First-principles data

- Au2AsPO8 [C2], +3.6% uniaxial strain along [010], other dimensions held: DFT-PBEsol lowest zone-center optical phonon frequency (negative if imaginary) 86.59 cm⁻¹, mean clamped-ion dielectric constant 4.092, n_avg (long-wavelength limit, mean over directions) 2.023
- Mg3Ru [P63/mmc]: MACE-MPA-0 (machine-learned potential) lowest zone-center optical phonon frequency (negative if imaginary) 73.76 cm⁻¹
- ordered In0.5Ga0.5P0.5Sb0.5 [Pmm2], +3% uniaxial strain along [100], other dimensions held: DFT-PBEsol lowest zone-center optical phonon frequency (negative if imaginary) 32.95 cm⁻¹
- layered LiMoO2 [R-3m], at 6 GPa: DFT (LDA) lowest zone-center optical phonon frequency (negative if imaginary) 315.3 cm⁻¹
- ordered MgSn0.5Si0.5As2 [I-4]: DFT-HSE06 lowest zone-center optical phonon frequency (negative if imaginary) 75.18 cm⁻¹
- SrPbS2O8 [P-3m1]: MACE-MPA-0 (machine-learned potential) lowest zone-center optical phonon frequency (negative if imaginary) -81.69 cm⁻¹
- antiperovskite Er3InN: DFT-r2SCAN lowest zone-center optical phonon frequency (negative if imaginary) 97.47 cm⁻¹
- Pt2CuGa [Cmmm]: DFT-r2SCAN lowest zone-center optical phonon frequency (negative if imaginary) -28.64 cm⁻¹
- RbAg2H2F [I4/mmm]: SevenNet-l3i5 (machine-learned potential) lowest zone-center optical phonon frequency (negative if imaginary) -594.0 cm⁻¹
- Sn3Si2Ge [Imm2], -1.5% biaxial strain in the (001) plane: DFT-HSE06 lowest zone-center optical phonon frequency (negative if imaginary) 64.06 cm⁻¹
- TiMoSSe3 [P3m1]: HSE06+D3(BJ) lowest zone-center optical phonon frequency (negative if imaginary) 34.00 cm⁻¹
- CaNi2AgZn2 [P-3m1]: HSE03 lowest zone-center optical phonon frequency (negative if imaginary) 86.72 cm⁻¹
- smithsonite (ZnCO3), -3% biaxial strain in the (11-20) plane: DFT-r2SCAN lowest zone-center optical phonon frequency (negative if imaginary) 142.1 cm⁻¹, κl,avg (300 K) 6.740 W/mK, basal-plane (⊥ c) lattice thermal conductivity at T = 300 K 6.705 W/mK, phonon thermal conductivity along the c-axis at 300 K 6.811 W/mK, average lattice thermal conductivity of the isotopically pure crystal at 300 K 6.866 W/mK; vs measured: ZnCO3 (R-3c): thermal conductivity = 3.31 W/(m K) (polycrystal, 99% dense, 308 K, measured on a machined disk); unstrained ZnCO3 (R-3c): thermal conductivity = 3.43 W/(m K) (polycrystal, 97% dense, 308 K, steady state); unstrained ZnCO3 (smithsonite, R-3c): thermal conductivity = 2.56 W/(m K) (298 K)
- ordered Ga0.6In0.4P0.8Sb0.2 [Imm2], on the lattice of Ga3In2As4Sb: DFT-PBEsol lowest zone-center optical phonon frequency (negative if imaginary) 42.27 cm⁻¹
- BaMg2In2 [I4/mmm], on the lattice of BaMg2Au2: DFT-r2SCAN lowest zone-center optical phonon frequency (negative if imaginary) 90.93 cm⁻¹
- BaMgAg2Al2 [P-3m1]: DFT-HSE06 lowest zone-center optical phonon frequency (negative if imaginary) 67.76 cm⁻¹
- TlBiCl6 [P312], on the lattice of InBiCl6: SevenNet-0+D3(BJ) (machine-learned potential) lowest zone-center optical phonon frequency (negative if imaginary) 30.62 cm⁻¹
- ordered Mg0.6Hg0.4Te [R3m], at 4 GPa: DFT-HSE06 lowest zone-center optical phonon frequency (negative if imaginary) 14.74 cm⁻¹
- CsRb2Ir3S6 [Cm], -2% biaxial strain in the (001) plane: DFT-PBEsol lowest zone-center optical phonon frequency (negative if imaginary) 70.75 cm⁻¹
- CdAlSbSe [R3m], -2% biaxial strain in the (0001) plane: optB88-vdW lowest zone-center optical phonon frequency (negative if imaginary) 42.04 cm⁻¹
- BiGaSeO6 [P312]: PET-OMat-S (machine-learned potential) lowest zone-center optical phonon frequency (negative if imaginary) 99.15 cm⁻¹
- Sc3Sn [P63/mmc]: DFT-PBEsol lowest zone-center optical phonon frequency (negative if imaginary) 104.2 cm⁻¹
- PdAuIn2 [P4/mmm]: SevenNet-l3i5 (machine-learned potential) (remark: doubtful: it relaxed to a cell whose proportions differ from the given one's by over 8%) lowest zone-center optical phonon frequency (negative if imaginary) 37.27 cm⁻¹
- CBiO3 [R-3m]: r2SCAN+D3(BJ) lowest zone-center optical phonon frequency (negative if imaginary) 41.08 cm⁻¹
- Ba2Lu2O5 [P4/mmm], +1.5% biaxial strain in the (001) plane: r2SCAN+D4 lowest zone-center optical phonon frequency (negative if imaginary) 13.82 cm⁻¹, mean clamped-ion dielectric constant 4.017, n_avg (long-wavelength limit, mean over directions) 2.004, birefringence (ne − no) 0.038
- ordered Hf0.5Ti0.5Nb4 [Cmmm], +1.5% biaxial strain in the (010) plane: DFT-PBEsol lowest zone-center optical phonon frequency (negative if imaginary) 30.59 cm⁻¹
- YSc3In2N6 [P3m1], +1.5% biaxial strain in the (10-10) plane: DFT-PBEsol lowest zone-center optical phonon frequency (negative if imaginary) 68.97 cm⁻¹
- Na2AcYSe4 [P2/m]: DFT-r2SCAN lowest zone-center optical phonon frequency (negative if imaginary) 53.46 cm⁻¹, mean clamped-ion dielectric constant 5.169, n_avg (long-wavelength limit, mean over directions) 2.274
- Mg5PdAl [P4/mmm]: DFT-PBEsol lowest zone-center optical phonon frequency (negative if imaginary) 122.6 cm⁻¹, phonon-limited basal-plane resistivity at 300 K 6.343 uOhm cm, c-axis ρe-ph at 300 K 7.897 uOhm cm, e-ph coupling constant 0.243, electron mean free path at 300 K 19.75 nm
- WCo3Al2 [P4/mmm]: DFT-PBEsol lowest zone-center optical phonon frequency (negative if imaginary) 125.8 cm⁻¹
- InAl3AsBi3 [Amm2]: MACE-MPA-0 (machine-learned potential) lowest zone-center optical phonon frequency (negative if imaginary) 37.03 cm⁻¹
- Y2Tl2SSe3 [P3m1]: DFT-r2SCAN lowest zone-center optical phonon frequency (negative if imaginary) 32.56 cm⁻¹, mean clamped-ion dielectric constant 7.057, n_avg (long-wavelength limit, mean over directions) 2.656, birefringence (ne − no) 0.130